Calculated properties

* BeY$_3$I$_3$ in P-31m, trigonal: r²SCAN E$_{form}$ -0.89 eV per atom
* Al$_2$CdSe$_4$ in Pc, monoclinic: HSEsol net magnetization 0.00 Bohr magnetons per atom
* NaRb$_2$SbCl$_6$ in Fm-3m, cubic: r2SCAN+rVV10 cell volume per atom 29.6 Å^3/atom
* Au$_{12}$Na$_5$ in I-4m2, tetragonal: r²SCAN cell volume per atom 21.1 Å^3/atom
* BeLiPO$_4$ in Pc, monoclinic: HSE06 E$_{form}$ -2.61 eV per atom
* Sr3Tb2Si3O12 in Pnma: r²SCAN (remark: 4f moments left out) net magnetization 0.00 Bohr magnetons per atom
* tetragonal MgTiNi2Sb2 in I-42d: r²SCAN mass per unit volume 6.81 g/cm3, ΔE vs. competing phases -66 meV/atom, cohesion energy 4.09 eV per atom
* Na3NiFe5F18 in P321: r2SCAN+U (remark: the magnetic order is undecided) largest atomic magnetic moment 4.08 Bohr magnetons, saturation magnetisation μ_0M_s 0.17 T, energy change from FM to the most stable non-FM ordering -21 meV per magnetic atom
* HgTlF$_3$ in Pm-3m, cubic: r²SCAN cell volume per atom 18.6 Å^3/atom
* Cs2RbGdCl6 in Fm-3m: r²SCAN mass per unit volume 3.16 g/cm3, ΔE vs. competing phases 31 meV/atom, cohesion energy 3.83 eV per atom
* Lu$_2$TlFrSe$_4$ in R-3m, rhombohedral: HSEsol calculated band gap 1.91 eV
* Na$_2$SiO$_3$ in C2/m, monoclinic: r²SCAN E$_{form}$ -2.31 eV per atom; vs measured: Na2SiO3 (Cmc21): formation enthalpy = -1600 kJ/mol (298 K, Kubaschewski's thermochemical tables)
* double perovskite WMgCa$_2$O$_6$: r²SCAN net magnetization 0.00 Bohr magnetons per atom
* Co$_2$Mg in Fd-3m, cubic: PBE mass per unit volume 5.87 g/cm3, ΔE vs. competing phases 17 meV/atom, cohesion energy 3.85 eV per atom, DOS at the Fermi level 1.09 per eV per atom
* PtYSi in Pnma, orthorhombic, spin-restricted: PBE E$_{form}$ -1.21 eV per atom
* Os$_2$Re$_5$B$_4$ in R-3m, rhombohedral: r²SCAN mass per unit volume 17.59 g/cm3, cohesion energy 7.20 eV per atom, DOS at the Fermi level 0.452 per eV per atom
* WO$_3$ in P4mm, tetragonal: HSE06 calculated band gap 1.77 eV; vs measured: WO3 (P21/c): band gap = 2.7 eV
* ReWB in Ima2, orthorhombic: r²SCAN mass per unit volume 17.77 g/cm3, ΔE vs. competing phases 9 meV/atom, cohesion energy 7.50 eV per atom, DOS at the Fermi level 0.48 per eV per atom
* Y5Mg9Ga4 in Amm2: r²SCAN net magnetization 0.00 Bohr magnetons per atom
* CrPbO$_4$ in P2$_1$/c, monoclinic: DD-r2SCANH with spin-orbit coupling calculated band gap 3.35 eV; vs measured: band gap = 2.3 eV
* PtGdGe in Pnma, orthorhombic: r²SCAN exothermicity of the N$_2$ uptake reaction 2.57 eV per molecule, relative mass taken up as N$_2$ in the first step 1.6 %
* Ir$_3$In$_5$Be$_4$S$_{16}$ in P-1, triclinic: r2SCAN, on the structure from r2SCANh, of the electrons alone, at long wavelengths r2SCAN refractive index 2.842, optical birefringence from the r2SCAN functional 0.179
* AuI$_2$Br in P-1, triclinic: r2SCAN+rVV10 cell volume per atom 34.6 Å^3/atom
* Cu$_2$KTe$_2$ in I4/mmm, tetragonal: r2SCAN+rVV10 E$_{form}$ -0.49 eV per atom
* AlLiSi$_2$O$_6$ in C2/c, monoclinic: PBE modulus of rigidity (G) 74 GPa, modulus of elasticity in tension 187 GPa; vs measured: shear modulus = 72 GPa (spodumene, single crystal, 298 K, isotropic average); AlLiSi2O6 (keatite type, P41212): Young's modulus = 118 GPa (ceramic)
* Ba$_2$Ge$_2$VO$_7$Cl in P4bm, tetragonal: r2SCAN+U calculated band gap 2.15 eV
* TlKTe$_2$ in I4/mcm, tetragonal: r2SCAN with spin-orbit coupling valence-band-edge spin splitting calculated with r²SCAN 0.000 meV, r2SCAN Rashba coefficient α$_R$ at the valence band maximum 0.00 eV Å, r2SCAN spin splitting at the conduction band minimum 0.000 meV, CBM Rashba splitting parameter calculated with r²SCAN 0.00 eV Å, valley splitting energy at the top of the valence band with the r2SCAN meta-GGA 0.000 meV
* MgSiF6 in I4/m: HSE06 calculated smallest direct band-gap energy E$_g$,dir 10.01 eV, mass per unit volume 2.84 g/cm3, ΔE vs. competing phases -40 meV/atom
* Au5S2Br in Cmme: HSE06 calculated band gap 1.78 eV
* Si$_2$H$_5$Cl$_2$ in P1, triclinic: r2SCAN+D4 mass per unit volume 1.37 g/cm3
* SrPb3S4 in Pm-3m: r2SCAN+rVV10 (remark: without LO-TO splitting) highest Γ-point phonon frequency 221 1/cm
* MoZrSb in Pnma, orthorhombic: r²SCAN mass per unit volume 8.45 g/cm3, ΔE vs. competing phases 187 meV/atom, cohesion energy 4.98 eV per atom, DOS at the Fermi level 0.86 per eV per atom